Simulation summary

With r2SCAN+rVV10, we obtain for Pd2SnRuTe6 (Pnma) a net moment of 0.00 μB per atom.
As measured, FeGaO3 (Pna21) has a saturation moment per atom of 0.09 μB (orthorhombic Pc2_1n, ceramic, 5 K, vibrating sample magnetometry). With r2SCAN+U, we obtain for orthorhombic FeGaO3 (Pna21) a net moment of 0.00 μB per atom.
With r2SCAN+rVV10, we obtain for manganese(II) chloride (Pnnm) a net moment of 0.00 μB per atom.
With r2SCAN+rVV10, we obtain for BiGeSe4 (C2/c) a net moment of 0.00 μB per atom.
Calculations on GdSI (Pmmn) with r2SCAN+rVV10 yield a net moment of 0.00 μB per atom.
Calculations on Ca2NiSi3 (Fmmm) with r2SCAN meta-GGA yield a net moment of 0.00 μB per atom.
With HSE06 hybrid DFT, we obtain for Ge2SiO6 (Pbcn) a net moment of 0.00 μB per atom.
With r2SCAN+rVV10, we obtain for ZnSnSe2 (Pm) a net moment of 0.00 μB per atom.